{"formula": "B2 IrAl", "sg": "No. 221", "case": "at 4 GPa", "xc": "DFT (LDA)", "calculated E_gap [eV]": 0.00}
{"formula": "GeSSe", "sg": "No. 156", "xc": "PBE+rVV10L", "calculated E_gap [eV]": 0.00}
{"formula": "Ba₂ZrSnO₆", "sg": "No. 123", "case": "biaxially strained by -1.5% in the (100) plane", "experiment": "unstrained BaZr0.5Sn0.5O3 (alloy, Pm-3m): band gap = 4.2 eV (UV-vis diffuse reflectance at room temperature)", "xc": "DFT-PBE", "calculated E_gap [eV]": 2.67}
{"formula": "beta′-TaRu", "case": "optimized from a Cmmm geometry", "xc": "rev-vdW-DF2", "calculated E_gap [eV]": 0.00}
{"formula": "Li₂TaNbO₆", "sg": "No. 146", "case": "(0001) biaxial strain, ε_∥ = +3%, ε_⊥ = 0", "xc": "RPBE", "calculated E_gap [eV]": 4.05}
{"formula": "Ru₂CB", "sg": "No. 166", "xc": "DFT-r2SCAN", "calculated E_gap [eV]": 0.00}
{"formula": "diopside (CaMgSi₂O₆)", "sg": "No. 15", "case": "biaxially strained by +2% in the (001) plane", "xc": "mBJ", "calculated E_gap [eV]": 7.19}
{"formula": "PbTaCSn", "sg": "No. 160", "xc": "rVV10", "calculated E_gap [eV]": 0.00}
{"formula": "MgAlSe₂I", "sg": "No. 10", "xc": "PBE0@PBE", "remark": "doubtful: the k-points may have missed a band edge, or a crossing of bands", "calculated E_gap [eV]": 2.61}
{"formula": "Si₂GeO₆", "sg": "No. 21", "case": "biaxially strained by +1% in the (001) plane", "xc": "GLLB-SC", "calculated E_gap [eV]": 8.13}
{"formula": "WMoSe₄", "sg": "No. 187", "case": "biaxially strained by +4.5% in the (0001) plane", "experiment": "Mo0.5W0.5Se2 (monolayer, P63/mmc): optical gap = 1.65 eV (monolayer, 12 K, photoluminescence)", "xc": "GW (G₀W₀@PBE)", "remark": "doubtful", "calculated E_gap [eV]": 0.74}
{"formula": "Ti2Mo2CN3", "sg": "P3m1", "case": "-1.5% uniaxial strain along [0001]", "xc": "rev-vdW-DF2", "calculated E_gap [eV]": 0.00}
{"formula": "alpha-Al₂O₃", "case": "at 5 GPa", "experiment": "Al2O3 (α, R-3c) at ambient pressure: band gap = 8.8 eV (direct)", "xc": "DFT (LDA)", "calculated E_gap [eV]": 6.63}
{"formula": "Mn₃WO₆", "sg": "No. 146", "xc": "LAK", "calculated E_gap [eV]": 1.29}
{"formula": "SbFeO₃", "sg": "No. 161", "xc": "HSEsol", "calculated E_gap [eV]": 3.35}
{"formula": "CrTi₆C₄Al", "sg": "No. 187", "case": "biaxially strained by +1% in the (0001) plane", "xc": "DFT-PBEsol", "calculated E_gap [eV]": 0.00}
{"formula": "Pb₂TeS", "sg": "No. 166", "xc": "DFT-HSE06", "calculated E_gap [eV]": 0.89}
{"formula": "SnGe3O8", "sg": "Cmmm", "xc": "HSE06@PBE", "calculated E_gap [eV]": 2.57}
{"formula": "InSb₃S₆", "sg": "No. 160", "xc": "PBE+D3(BJ)", "calculated E_gap [eV]": 0.43}
{"formula": "WO3", "sg": "P4/nmm", "case": "-3% biaxial strain in the (110) plane", "experiment": "unstrained WO3 (monoclinic, P21/c): band gap = 2.8 eV", "xc": "DFT-PBEsol", "calculated E_gap [eV]": 0.44}
{"formula": "NaLiMg₂F₆", "sg": "No. 38", "case": "biaxially strained by -1% in the (100) plane", "xc": "DFT-PBEsol", "calculated E_gap [eV]": 7.02}
{"formula": "Sn5STe4", "sg": "I4/mmm", "case": "+1.5% uniaxial strain along [001]", "xc": "DFT-PBE", "calculated E_gap [eV]": 0.00}
{"formula": "Sn₄S₅Se₃", "sg": "No. 160", "experiment": "SnS1.25Se0.75 (alloy, P-3m1): optical gap = 1.71 eV (300 K, piezoreflectance)", "xc": "HSE06@PBE", "calculated E_gap [eV]": 1.17}
{"formula": "In₂PBi", "sg": "No. 156", "xc": "DFT-PBE", "calculated E_gap [eV]": 0.00}